Simulation summary

compound & space group & system & method & remark & result & experiment \\
\hline
GaInPd₂ & P6₃/mmc, #194 & - & PBEsol & - & net moment 0.00 μB/atom & - \\
V₂TiO₅ & C2/c, #15 & - & r2SCAN & - & largest atomic moment 1.41 μB; magnetisation 0.56 T & - \\
SnSrCs₂I₆ & P4/mmm, #123 & - & r2SCAN+rVV10 & - & volume 49.2 Å³/atom & - \\
K₂CsAs & Fm3̄m, #225 & - & HSE06 & - & volume 36.1 Å³/atom & - \\
FeTi₄B₇ & Pmm2, #25 & - & r2SCAN & the magnetic order is undecided & net moment 0.00 μB/atom & - \\
HfTa4VO3 & Pmmn & - & PBE & - & energy of formation -1.40 eV/atom & - \\
MnLaPO & P4/nmm, #129 & double counting: following, kelvin: 600 & PBEsol+DMFT at 600 K, paramagnetic & - & paramagnet's gap by DMFT 0.7 eV; paramagnet's largest lasting local moment along one axis by DMFT 4.3 μB; largest instantaneous local moment along one axis by DMFT 4.42 μB & MnLaPO (P4/nmm): band gap 1.0 eV (295 K, infrared transmission) \\
WC-type NbN & P-6m2 & - & PBE & - & energy of formation -1.13 eV/atom & NbN (phase not stated): formation enthalpy -56.2 kcal/mol (298 K) \\
SnMgNa₂Se₄ & P2/m, #10 & metal: Na, role: anode & r2SCAN+rVV10 & - & mean voltage with Na down to 0.05 V 0.94 V; capacity for Na down to 0.05 V 425 mAh/g; change of volume with Na down to 0.05 V 127 % & - \\
NiCa₂Si₂ & C2/m, #12 & - & PBE & - & density 3.21 g/cm³; energy above competing phases 45 meV/atom; cohesive energy 4.07 eV/atom; states at Fermi level 0.54 per eV per atom & - \\
NiCsI₃ & Pm3̄m, #221 & - & r2SCAN+rVV10 & - & largest atomic moment 1.31 μB; magnetisation 0.00 T; lead of parallel spins over the best other order -274 meV per magnetic atom & - \\
CaSc3ZrSi5 & P21/m & - & PBE & - & net moment 0.00 μB/atom & - \\
KGa(CO3)2 & R-3 & - & r2SCAN & - & shear modulus 34 GPa; Young's modulus 88 GPa & - \\
BaCa2P2 & P-3m1 & - & r2SCAN+rVV10 & - & volume 30.5 Å³/atom & - \\
CoAgK₂F₆ & Fm3̄m, #225 & - & r2SCAN & - & density 4.11 g/cm³; energy above competing phases -9 meV/atom; cohesive energy 3.85 eV/atom & - \\
iron(III) fluoride & Fd3̄m, #227 & - & r2SCAN+U & - & largest atomic moment 4.10 μB; magnetisation 0.00 T; lead of parallel spins over the best other order -83.5 meV per magnetic atom & ordered moment 3.32 μB (for Fe, by neutron scattering); FeF3 (R-3c): saturation magnetisation 0.00402 T (300 K, weak ferromagnetic moment) \\
ZnCu₂MgLu₂ & Cmcm, #63 & - & r2SCAN & - & net moment 0.00 μB/atom & - \\
zirconium dichloride & P1̄, #2 & - & r2SCAN+rVV10 & - & energy of formation -1.96 eV/atom & ZrCl2 (phase not stated): formation enthalpy -502 kJ/mol, or -1.734 eV/atom (298.15 K) \\
InLu & P4/mmm, #123 & - & r2SCAN & - & shear modulus 35 GPa; Young's modulus 90 GPa & - \\
Co₄NdB₄ & P4₂/n, #86 & - & PBE & - & density 7.43 g/cm³; energy above competing phases -12 meV/atom; states at Fermi level 0.46 per eV per atom & - \\
rock-salt zirconium monoarsenide & - & - & r2SCAN & - & energy of formation -1.27 eV/atom & - \\
CdTe & I41md & - & r2SCAN+D4 & - & volume 28.2 Å³/atom & CdTe (F-43m): volume 34.01 Å³/atom (diffraction) \\
rubidium metaborate & Cmc2₁, #36 & - & r2SCAN+rVV10 & - & shear modulus 12 GPa; Young's modulus 34 GPa & - \\
SnBi₂BaS₅ & Cmcm, #63 & - & r2SCAN & - & energy of formation -0.88 eV/atom & - \\